ZnCN2 (I-42d) was studied in r2SCAN+D4, where its calculated Eg equals 3.90 eV. When it is measured, the band gap is 4.32 eV (indirect gap).

Within r2SCAN meta-GGA, BaPd2Cd3 (No. 191) (spin-paired calculation) is found to have a calculated Eg of 0.00 eV.

Within HSE06 hybrid DFT, CaMgZr2N4 (R-3m) is found to have a calculated Eg of 1.69 eV.

FeNiSn (P63/mmc) was studied in r2SCAN meta-GGA, where its calculated Eg equals 0.00 eV.

Ba2TiS4 (No. 62) was studied in HSE06 hybrid DFT, where its calculated Eg equals 2.95 eV.

Within r2SCAN+rVV10, BaIn2Se4 (No. 62) is found to have a calculated Eg of 0.92 eV. As measured, BaIn2Se4 (Fddd) has a band gap of 2.62 eV (single crystal, 11 K, optical energy gap).

Within HSE06 hybrid DFT, Tl2Se (No. 157) is found to have a calculated Eg of 1.22 eV.

Within DD-r2SCANH with spin-orbit coupling, RbAcO2 (No. 166) is found to have a calculated Eg of 5.35 eV.

Within HSE06 hybrid DFT, SrGeB2O6 (No. 1) is found to have a calculated Eg of 6.42 eV.

Within HSE06 hybrid DFT, CsSnI3 (No. 65) is found to have a calculated Eg of 1.55 eV.

Within HSE06 hybrid DFT, Ba3NbAs3O (No. 62) is found to have a calculated Eg of 1.60 eV.

BaMoOsP2 (No. 119) was studied in BEEF-vdW, where its calculated Eg equals 0.00 eV.

Within r2SCAN meta-GGA, CaPdAl (No. 63) is found to have a calculated Eg of 0.00 eV.

Within HSE06 hybrid DFT, LiI3 (No. 155) is found to have a calculated Eg of 1.76 eV.

Within r2SCAN+rVV10, NiAs-type PtSb (No. 194) is found to have a calculated Eg of 0.00 eV. As measured, it has a band gap of 0 eV (B8_1, a metal, no gap).

Within DFT (PBE), Na3PtAu2In3 (No. 189) is found to have a calculated Eg of 0.00 eV.

NaLiGa2S4 (No. 82) was studied in HSE06 hybrid DFT, where its calculated Eg equals 4.03 eV.

Within HSE06 hybrid DFT, ScCuAsBr (No. 164) is found to have a calculated Eg of 1.40 eV.

Within HSE06 hybrid DFT, LaBiPo (No. 129) is found to have a calculated Eg of 0.00 eV.

delafossite CuScO2 (No. 166) was studied in HSE06 hybrid DFT, where its calculated Eg equals 3.60 eV. In experiments on it, the optical gap is 3.88 eV (3-layer polytype, powder, UV-vis absorption spectra).

Within HSE06 hybrid DFT, Bi(CO3)F (Pnma) is found to have a calculated Eg of 4.96 eV.

HgIn2Se4 (No. 11) was studied in HSE06+D3, where its calculated Eg equals 0.91 eV. As measured, HgIn2Se4 (I-4) has a band gap of 1.45 eV.

TlHCO2 (Pnna) was studied in HSE06 hybrid DFT, where its calculated Eg equals 4.41 eV.

AgAuF4 (No. 140) was studied in DD-r2SCANH with spin-orbit coupling, where its calculated Eg equals 3.54 eV.